DFT results

hexagonal ordered WS<sub>1.5</sub>Se<sub>0.5</sub> (space group P-6m2, No. 187) / optB88-vdW / calculated band gap 0.9 eV
AlBN2 (space group Pmc21), +1% uniaxial strain along [100] / HSE06@PBE / calculated band gap 5.6 eV
tetragonal ordered SnS<sub>0.2</sub>Te<sub>0.8</sub> (space group I4/mmm, No. 139), using the Pb<sub>5</sub>STe<sub>4</sub> cell parameters / r2SCAN meta-GGA / calculated band gap 0.0 eV
tetragonal BaSrBi (space group I4/mmm, No. 139), +2% (001) biaxial strain, out-of-plane dimension fixed / DFT (PBEsol) / calculated band gap 0.0 eV
orthorhombic SrAl<sub>2</sub>HfO<sub>6</sub> (space group Imm2, No. 44), +1.6% (001) biaxial strain / DFT (PBEsol) / calculated band gap 4.0 eV
tetragonal SrSnHf<sub>2</sub>O<sub>6</sub> (space group P4/mmm, No. 123) / GW (G₀W₀@PBE) / calculated band gap 4.0 eV
zincblende ZnS / r2SCAN+rVV10 / calculated band gap 2.7 eV [expt.: band gap = 3.7 eV (zincblende, 300 K)]
hexagonal ZnIn<sub>2</sub>S<sub>4</sub> (space group P6<sub>3</sub>mc, No. 186), -3% [1-100] uniaxial strain / DFT-LDA (remark: doubtful: the gap is so narrow that the bands may be crossed or inverted) / calculated band gap 0.1 eV [expt.: unstrained ZnIn2S4 (hexagonal layered, P63mc): band gap = 2.29 eV (powder, UV-Vis diffuse reflectance)]
Ba2AlTaO6 (space group Fm-3m) / SCAN / calculated band gap 4.0 eV
orthorhombic ordered In<sub>0.8</sub>Al<sub>0.2</sub>P (space group Imm2, No. 44), -1.6% (100) biaxial strain / HSE06@PBE / calculated band gap 1.6 eV [expt.: In0.8Al0.2P (P63mc): band gap = 1.8 eV (nanostructure, 300 K, broad cathodoluminescence peak assigned to the shell)]
PbMgSe2 (space group P3m1) / GLLB-SC / calculated band gap 2.1 eV
GeSb<sub>2</sub>STe<sub>3</sub>, two-dimensional crystal, uniaxial ΔL/L<sub>0</sub> = -3% along the in-plane direction orthogonal to a shortest lattice vector / HSE03 / calculated band gap 0.5 eV